DFT results

Calculations on NiSbS [P2₁3, No. 198] with PET-OMAD-S (machine-learned potential) yield a modulus of rigidity (Hill average) of 58.35 GPa, a VRH-averaged elastic modulus E of 148.3 GPa, a C11 of 195.1 GPa, a C12 of 64.32 GPa, a C44 of 54.07 GPa and a Poisson's ratio (Hill) of 0.271. With PBE+SOC, we obtain for GaSb a theoretical electronic band gap of 0.00 eV. In experiments on it, the band gap is 0.7 eV (sphalerite). Calculations on CdTe ((001) in-plane biaxial strain of +1.2%) with r2SCAN yield an average volume per atom of 35.5 Å³/atom. In the lab, unstrained CdTe (F-43m) shows a volume of 34.01 Å³/atom (diffraction). Calculations on ZnLiP [F-43m, No. 216] (P = 4 GPa) with GW (G0W0 from PBE) yield a theoretical minimum direct band gap of 2.682 eV. With PBEsol, we obtain for GaSrGeH [P3m1, No. 156] a bulk modulus of 52 GPa. With PBEsol, we obtain for Cu₂SiO₃ [Cmc2₁, No. 36] a calculated density of 4.772 g/cm3, an average distance from each atom to its closest neighbor of 1.711 Å, a lattice parameter a of 10.87 Å, a lattice parameter b of 5.184 Å, a lattice constant c of 5.021 Å and an average distance from the Cu site to its 4 nearest neighbors of 2.242 Å. With LDA, we obtain for w-BN [P63mc] (-3.6% biaxial strain in the (10-10) plane) a theoretical electronic band gap of 4.74 eV. In experiments on unstrained BN (hexagonal, P63/mmc), the band gap is 5.95 eV (single crystal, direct, estimated from experiment). Calculations on cubic ReO3 [Pm-3m] (at 20 GPa) with PBE yield an electronic density of states near the Fermi level (within about 0.2 eV) of 0.198 states/eV per atom and a mean Fermi velocity ⟨v_F⟩ of 9.388 10⁵ m/s. Calculations on V₂C [P-3m1, No. 164] with PET-OMAD-S (machine-learned potential) yield a C44 of 55.60 GPa, a Poisson's ratio (Hill) of 0.320, a speed of sound (longitudinal, polycrystalline) of 7.513 km s⁻¹, an aggregate shear-wave velocity V_S of 3.865 km s⁻¹ and a Θ_D (elastic) of 587.3 K. In the lab, V2C (phase not stated) shows a Debye temperature of 490 K (calorimetric, low-temperature specific heat). With PBEsol, we obtain for RbO₃Br [R3m, No. 160] ((0001) in-plane biaxial strain of +0.5%) a lowest zone-center optical phonon frequency (negative if imaginary) of 74.13 1/cm. With PBEsol, we obtain for F₂Pb [Fm-3m, No. 225] an average volume per atom of 17.1 Å³/atom. Experimentally, it has a volume of 17.46 Å³/atom (diffraction). With PBEsol, we obtain for zincblende BeS a Poisson's ratio (Hill) of 0.223, a speed of sound (longitudinal, polycrystalline) of 8.778 km s⁻¹, an aggregate shear-wave velocity V_S of 5.241 km s⁻¹ and a Θ_D (elastic) of 714.0 K. Calculations on rock-salt LaSe [Fm-3m] (+1% biaxial strain in the (001) plane) with PET-OMat-S (machine-learned potential) yield a lowest zone-center optical phonon frequency (negative if imaginary) of 165.7 1/cm. Calculations on AuPdSiSb [P3m1, No. 156] with PBE yield a theoretical electronic band gap of 0.00 eV. With r2SCAN, we obtain for half-Heusler BiCoZr an average volume per atom of 19.7 Å³/atom. With PBEsol, we obtain for antifluorite Na₂Te an average volume per atom of 31.8 Å³/atom. Experiment gives it a volume of 32.60 Å³/atom (diffraction). With WC, we obtain for CaBe2As2 [P-3m1] an average volume per atom of 17.4 Å³/atom. With PBE0, we obtain for YLaO₃ [P3m1, No. 156] a theoretical minimum direct band gap of 6.733 eV. Calculations on AuAgIn [F-43m] with PBEsol yield a ΔH_f of -0.06 eV/atom. Calculations on inverse perovskite Sr₃NSb with PET-MAD-S 1.6 (machine-learned potential) yield an average volume per atom of 27.8 Å³/atom. Calculations on alpha-Zr [P63/mmc] with PBEsol yield a bulk resistivity × MFP, c direction of 9.496 10⁻¹⁶ Ω m². With PBEsol, we obtain for MoNbN₂ [Pmm2, No. 25] (fixed WMoN₂ cell) an electrical resistivity at 300 K of 15.8 μΩ cm. With PBEsol, we obtain for 2H-SiC a theoretical minimum direct band gap of 3.859 eV. Experiment gives SiC (3C, F-43m) a smallest direct gap of 5.8 eV (X5v-X1c critical point transition, assigned with band calculation, reflectivity). With PBEsol, we obtain for hcp Hf [P6₃/mmc, No. 194] a Θ_D (elastic) of 241.2 K. Experimentally, Hf (P63/mmc) has a Debye temperature of 256 K (hcp (α), 0 K).